First-principles data

## CH3SI in P21, #4
r²SCAN+D4 results
atomic volume: 17.8 Å³ per atom

## MoGdBa2O6 in C2/m, #12
r²SCAN+U results
atomic volume: 15.2 Å³ per atom

## KNbO3 in Amm2
DFT (PBE) results
atomic volume: 13.5 Å³ per atom
measured: volume = 12.94 Å³/atom (diffraction)

## Bi2AlCs3 in Ibam, #72
DFT (PBE) results
atomic volume: 49.9 Å³ per atom

## CoAgF5 in P4/m, #83
r²SCAN+U results
atomic volume: 16.2 Å³ per atom
measured: CoAgF5 (C2/c): volume = 13.41 Å³/atom (293 K, diffraction)

## PbInTi8 in P4/m, #83
r2SCAN meta-GGA results
atomic volume: 18.2 Å³ per atom

## Ga3Ni4Hf in P4/mmm, #123
r2SCAN meta-GGA results
atomic volume: 12.9 Å³ per atom

## PbK3F7 in Cm, #8
r2SCAN meta-GGA results
atomic volume: 17.8 Å³ per atom

## Ir2Co3Mn3Zr2 in R-3m, #166
r2SCAN meta-GGA results
atomic volume: 14.6 Å³ per atom

## Co2Fe3Y in Cmmm, #65
r2SCAN meta-GGA results
atomic volume: 14.4 Å³ per atom

## FeRbF4 in Pbcn, #60
r²SCAN+U results
atomic volume: 15.4 Å³ per atom
measured: FeRbF4 (Pbcm): volume = 15.10 Å³/atom (diffraction)

## SnZnNa2O4 in Pc, #7
DFT (PBE) results
atomic volume: 15.2 Å³ per atom

## Co2Ta3B4 in C2/m, #12
DFT (PBE) results
atomic volume: 10.4 Å³ per atom

## FeF3 in P42/mnm, #136
r²SCAN+U results
atomic volume: 12.8 Å³ per atom
measured: FeF3 (R-3c): volume = 12.98 Å³/atom (diffraction)

## Ga(OH)3·H2O in Pc, no spin
r²SCAN+rVV10 results
atomic volume: 6.7 Å³ per atom

## Bi4Mn in Cmmm, #65
r2SCAN meta-GGA results
atomic volume: 31.2 Å³ per atom